How well do first-principles methods describe Na10Co4O9 (P-1)?

Volume
- calculated, r2SCAN+U: 14.04 Å³/atom
- lab: 14.23 Å³/atom (diffraction)